Simulation summary

r²SCAN0 gives rock-salt gadolinium arsenide a theoretical smallest direct gap of 1.40 eV.
DFT-r2SCAN gives ZrCuCsS3 (space group Cmcm) a lattice parameter a of 3.787 Å and a unit-cell edge length c of 9.856 Å. Experimentally, it has a = 3.781 Å (single crystal, 293 K, single-crystal X-ray diffraction, on the paper's own axes).
DFT (LDA) predicts that B2 YMg (space group Pm-3m) has a shear modulus of a randomly oriented polycrystal of 22.8 GPa, an isotropic Young's modulus of 58.8 GPa, an orientation-averaged Poisson's ratio of 0.287, an elastic stiffness constant C11 of 58.0 GPa, an elastic stiffness constant C12 of 40.1 GPa and an elastic stiffness constant C13 of 40.1 GPa. Measurements on it find a shear modulus of 26.8 GPa (Voigt average from measured stiffnesses), a C11 of 53.3 GPa and a C12 of 36.4 GPa.
PBE+D3 gives stannite copper cobalt tin sulfide (remark: D3 may have made this false; in its own antiferromagnetic order) a net spin moment of 0.00 Bohr magnetons per atom.
DFT-r2SCAN gives YB6 (yttrium hexaboride) (space group Pm-3m) an elastic stiffness constant C33 of 482 GPa, an elastic stiffness constant C44 of 39.1 GPa and an elastic stiffness constant C66 of 39.1 GPa.
rVV10 predicts that AuBe5-type Ni5Zr (space group F-43m) has a net spin moment of 0.08 Bohr magnetons per atom.
r²SCAN+D3 gives Eu2W3O12 (space group C2/c) a μ_spin(Eu) of 5.95 μ_B.
HSE06+D3 predicts that sinoite (disilicon dinitride oxide) has a formation energy of -1.79 eV/atom. Experiment gives it a formation enthalpy of -925 kJ/mol, or -1.917 eV/atom (sinoite, 298.15 K).